MACE-MPA-0 (machine-learned potential) predicts that Pb2Hf2ZrO8 in C2/m has a volume of 16.1 Å³ per atom.

PBEsol gives ordered ZnGa0.5Al0.5 in Pmma a volume of 15.4 Å³ per atom.

HSE06 predicts that BaLuP2O8 in P-3m1 has a volume of 15.9 Å³ per atom.

r2SCAN gives TlInO2 in Ima2 a volume of 18.6 Å³ per atom.

HSE06 predicts that Co4ZnGaN2 in P-6m2 has a volume of 10.0 Å³ per atom.

PBEsol predicts that LaCo2 in Fd-3m (no spin) has a volume of 15.1 Å³ per atom.

PET-OMat-S+D3(BJ) (machine-learned potential) gives RbKS in Pnma a volume of 31.7 Å³ per atom.

r2SCAN predicts that Li3TaSSe3 in R3m has a volume of 30.3 Å³ per atom.

SevenNet-0 (machine-learned potential) predicts that Ta2Ti2WRu3 in P4mm has a volume of 15.8 Å³ per atom.

PBEsol gives ordered CsHgBrI1.5Cl0.5 in Pm (ε_[001] = -1.6%, uniaxial) a volume of 42.7 Å³ per atom.

r²SCAN+rVV10 predicts that WOCl3 in C2/m has a volume of 21.6 Å³ per atom.

PBEsol predicts that perovskite FeTiO3 in Pnma (remark: not the ground state) has a volume of 9.8 Å³ per atom. As measured, FeTiO3 (R-3) has a volume of 10.53 Å³/atom (diffraction).